DFT results

When unstrained SiO2 (P3221) is measured, the volume is 12.55 Å³/atom (diffraction). Within BKS (force field), beta-cristobalite SiO2 (space group I-42d) (+2.4% biaxial strain in the (100) plane) is found to have a mean atomic volume of 17.4 A^3/atom.

Within r2SCAN, SrCaSe4 (space group C2/m) is found to have a mean atomic volume of 28.4 A^3/atom.